PET-OMAD-S (machine-learned potential) predicts that Cs$_3$LuCl$_3$Br$_3$ [R3m, No. 160] has a lowest optical phonon frequency at Γ (imaginary shown as negative) of -50.73 1/cm.
DFT-PBE predicts that TaSbO$_5$ [Cmcm, No. 63] has an atomic volume of 14.1 Å³/atom.
DFT-PBEsol predicts that ScNbGe$_2$ [Amm2, No. 38] has an atomic volume of 17.4 Å³/atom.
DFT-r2SCAN gives ordered Na$_{0.6}$Li$_{0.4}$Cl [C2/m, No. 12] an average electron effective mass of 0.43 m_e.
MACE-MPA-0 (machine-learned potential) predicts that YNbO4 [P21] (+0.75% uniaxial strain along [001]) has an atomic volume of 12.6 Å³/atom. When unstrained YNbO4 (C2/c) is measured, the volume is 12.36 Å³/atom (diffraction).
DFT-r2SCAN predicts that Mg$_3$SbBi [P3m1, No. 156] (+1.6% biaxial strain in the (0001) plane, other dimensions held) (remark: without LO-TO splitting) has a highest-frequency Γ mode without LO–TO splitting of 239 1/cm.
DFT-r2SCAN predicts that ordered Sn$_{0.125}$Si$_{0.875}$ [Pmm2, No. 25] has a transverse acoustic velocity v$_T$ in polycrystalline form of 4.468 km s⁻¹ and a θ$_D$ from the mean sound velocity of 527.4 K.
DFT-PBEsol gives a sheet of InGaSe2 (+0.8% uniaxial strain along a shortest lattice vector) a ΔE vs. the undeformed cell of 0.347 meV atom⁻¹ and a σ$_{2D}$ (uniaxial, tensile positive) of 0.429 N/m.
DFT-PBE gives Ga$_2$AlPAs$_2$ [P3m1, No. 156] (+1.2% uniaxial strain along [0001]) (remark: without LO-TO splitting) a highest-frequency Γ mode without LO–TO splitting of 405 1/cm.
PBE0@PBE predicts that MoSeTe [P$\bar{3}$m1, No. 164] (+2.4% biaxial strain in the (0001) plane, other dimensions held) has a theoretical minimum direct band gap of 2.215 eV.
DFT-PBE predicts that ordered Sc$_{0.5}$In$_{0.5}$N [R$\bar{3}$m, No. 166] has a static dielectric constant κ of 48.8.
DFT (LDA) gives TiVGe2Si2 [F222] (-0.8% uniaxial strain along [100]) a theoretical bandgap of 0.00 eV.